Simulation summary

With r²SCAN+D3(BJ), we obtain for orthorhombic AgSe₂NbO₇ [Cmcm] an a of 10.69 angstrom, a lattice constant b of 7.765 angstrom, a lattice parameter c of 7.291 angstrom, a ρ_calc of 5.165 g/cm³ and an average nearest-neighbor distance of 1.817 angstrom. Experimentally, it has a = 10.813, b = 7.792, c = 7.363 Å (293 K, diffraction, on the paper's own axes).

With r2SCAN, we obtain for rhombohedral ordered Ge₀.₇₅Si₀.₂₅ [R3m] an a of 3.965 angstrom, a lattice parameter c of 19.42 angstrom, a ρ_calc of 4.634 g/cm³ and an average nearest-neighbor distance of 2.413 angstrom.

Calculations on MgZnO2 [Cm] (-1% uniaxial strain along [100]) with PBE yield an a of 11.75 angstrom, a lattice constant b of 3.312 angstrom, a lattice parameter c of 7.762 angstrom, a ρ_calc of 4.134 g/cm³, an average nearest-neighbor distance of 1.989 angstrom and a shortest Zn nearest-neighbour distance of 1.988 angstrom.

Calculations on trigonal ZrMo₃C₂N₂ [P3̄m1] (+3% biaxial strain in the (11-20) plane) with r2SCAN yield an a of 3.010 angstrom, a lattice parameter c of 11.92 angstrom, a ρ_calc of 7.859 g/cm³, an average nearest-neighbor distance of 2.204 angstrom, a shortest C nearest-neighbour distance of 2.156 angstrom and a largest C–ligand distance in the first coordination shell of 2.443 angstrom.